First-principles data

When Ti6AlSiC4 [P-6m2] is calculated with DFT-PBEsol, the mean atomic volume is 12.1 Å³ per atom.
We ran PBE+D3(BJ) on SnPtS4 [P3m1, trigonal] ((0001) biaxial strain, ε = -0.8%) and found that its ε(0) is 14.6.
When an atomically thin sheet of TaVNb2S8 is calculated with DFT-PBE, the magnetic moment is 0.13 μB per atom.
We ran rigid-ion Morse (force field) on Ba2SrZr3O9 [P-3m1, trigonal] and found that its bulk modulus B is 181 GPa.
We ran RPBE on SiGe [P63/mmc, hexagonal] and found that its mean Fermi speed is 11.72 10⁵ m/s and its energy relative to the P-6m2 phase is 345.2 meV per atom.
When CuZr [Pm-3m, cubic] ((111) biaxial strain, ε = +1.5%) is calculated with EAM (force field), the strain energy is 5.507 meV per atom and the mean biaxial stress (tension positive) is 3.399 GPa.
When an atomically thin sheet of WSSe is calculated with HSE06@PBE, the calculated electronic band gap is 2.22 eV.
When a sheet of TiSe2 is calculated with DFT-PBEsol, the E_vac − E_VBM is 6.08 eV.
When WSe3 [P6/mmm] is calculated with r2SCAN+D3(BJ), the N(E) within ~0.4 eV of EF is 0.669 states/eV per atom and the energy relative to the P-421m phase is 207.2 meV per atom.
When Li5FeTi6O16 [Pm] is calculated with DFT-r2SCAN, the largest atomic spin magnetic moment is 4.040 Bohr magnetons.
When Pb2MnS3 [C2/m] (-0.8% biaxial strain in the (100) plane) is calculated with DFT-PBEsol, the magnetic moment is 0.00 μB per atom.
We ran DFT-PBEsol on RbAlO2 [Fd-3m, cubic] and found that its mean atomic volume is 16.3 Å³ per atom. As measured, it has a volume of 15.47 Å³/atom (diffraction).